{"compound": "SrPdCdGa2", "space_group": "P4/nmm", "method": "PBE", "remark": "doubtful", "density of states within about 0.2 eV of the Fermi energy [states/eV per atom]": 0.494}
{"compound": "In2SbAs", "space_group": "P-4m2", "method": "PET-OMat-S (machine-learned potential)", "bulk modulus K [GPa]": 44}
{"compound": "BaYbPBr(11-20) slab", "space_group": "R3m", "system": "4.4 Å thick film", "method": "SevenNet-l3i5+D3(BJ) (machine-learned potential)", "surface energy σ [J/m2]": 0.66}
{"compound": "MgRuSn4", "space_group": "I4/mcm", "system": "neutral interstitial Mg, pure-element reservoirs, 24-atom supercell", "method": "PBEsol", "remark": "doubtful: it includes the strain energy of another functional's geometry", "defect formation energy [eV]": 1.92}
{"compound": "wurtzite aluminum antimonide(11-20) slab", "space_group": "P6_3mc", "system": "10.9 Å thick film", "method": "HSE06@PBE", "theoretical Eg [eV]": 1.62, "lab value": "bulk AlSb (sphalerite, F-43m): band gap = 1.58 eV (300 K, indirect)"}
{"compound": "InTe", "system": "Pb substituting for In in a sheet, 12.5% Pb", "method": "PBE", "remark": "doubtful: the k-mesh, or the interpolation on it, may be too coarse", "electron work function [eV]": 4.21}
{"compound": "tetragonal hafnium oxide(100) slab", "system": "9.0 Å thick film", "method": "r2SCAN", "remark": "doubtful: it includes the strain energy of another functional's geometry", "surface energy σ [J/m2]": 1.78}
{"compound": "TiNbMoSi6", "space_group": "P2", "system": "neutral Mo vacancy, 36 atoms per supercell", "method": "r2SCAN", "mean outward NN displacement Δr around the defect [Å]": -0.048, "maximum atomic displacement in the host lattice [Å]": 0.141}
{"compound": "alpha-tungsten disilicide(001) slab", "system": "11.7 Å thick film", "method": "PBEsol", "surface energy σ [J/m2]": 2.83}
{"compound": "ordered InSb0.75As0.25", "space_group": "P-43m", "method": "PBE", "volume per atom [Å^3/atom]": 34.8}
{"compound": "Mo2GeSi3", "space_group": "Amm2", "method": "PBEsol", "a [Å]": 4.554, "b lattice parameter [Å]": 4.557, "lattice constant c [Å]": 7.918, "D_calc [g/cm3]": 7.051, "nearest-neighbor distance averaged over all atoms [Å]": 2.601, "minimum atomic pair distance r_min [Å]": 2.582}
{"compound": "HfZrW4", "space_group": "F-43m", "system": "Mo substituting for Hf, 1 in 4", "method": "PBEsol", "remark": "doubtful: it includes the strain energy of another functional's geometry", "energy of substitution [eV]": 1.66}
{"compound": "Co2GaAs", "space_group": "P21", "system": "(100) surface, 9.3 Å film", "method": "r2SCAN", "remark": "doubtful: it includes the strain energy of another functional's geometry", "surface energy σ [J/m2]": 1.78}
{"compound": "zirconium oxysulfide(001) slab", "space_group": "P2_13", "system": "11.4 Å thick film", "method": "PBEsol", "E_vac − E_CBM [eV]": 2.85}
{"compound": "HfZrSe4", "space_group": "I-4m2", "method": "MACE-MPA-0+D3(BJ) (machine-learned potential)", "volume per atom [Å^3/atom]": 25.1}
{"compound": "ordered Cd0.5Zn0.5S0.5Se0.5", "space_group": "P3m1", "system": "neutral S-on-Se antisite defect, +1% biaxial strain in the (0001) plane of the ordered structure, 36-atom supercell, referenced to the pure elements", "method": "PBE", "defect formation energy [eV]": -0.03}
{"compound": "scheelite-type silver perrhenate", "method": "SevenNet-0 (machine-learned potential)", "volume per atom [Å^3/atom]": 15.0, "lab value": "volume = 14.18 Å³/atom (297 K, diffraction)"}
{"compound": "K2PtC2(11-20) slab", "space_group": "P-3m1", "system": "10.2 Å thick film", "method": "LDA", "theoretical Eg [eV]": 0.61}
{"compound": "rock-salt SrSe", "space_group": "Fm-3m", "system": "Cl substituting for Se, 1 in 16", "method": "r2SCAN", "a [Å]": 6.259, "mean dopant-site bond length (CN = 6) [Å]": 3.199, "ΔV_atom/V_atom [%]": -0.934}
{"compound": "TlGaSeTe(100) slab", "space_group": "P4/mbm", "system": "8.5 Å thick film", "method": "HSE06@PBE", "theoretical Eg [eV]": 1.19}
{"compound": "YScInN3", "space_group": "I4mm", "method": "PBE", "remark": "doubtful", "direction-averaged optical dielectric constant": 10.64, "zero-frequency electronic refractive index (directional average)": 3.262}
{"compound": "Si5PC2", "space_group": "Cm", "system": "dopants on nearby sites", "method": "LDA", "density of states within about 0.4 eV of the Fermi energy [states/eV per atom]": 0.193, "pairwise interaction energy ΔE_int (positive = repulsive) [eV]": -0.937}
{"compound": "2H-WSSe", "space_group": "P63mc", "system": "sheet, 3 layers", "method": "rev-vdW-DF2", "theoretical direct gap Eg,dir [eV]": 0.544, "lab value": "WSSe (alloy, P63/mmc): optical gap = 1.77 eV (1 layer, micro-photoluminescence peak)"}
{"compound": "B2 CoTi(110) slab", "space_group": "Pm-3m", "system": "6.3 Å thick film", "method": "EAM (force field)", "surface energy σ [J/m2]": 1.70}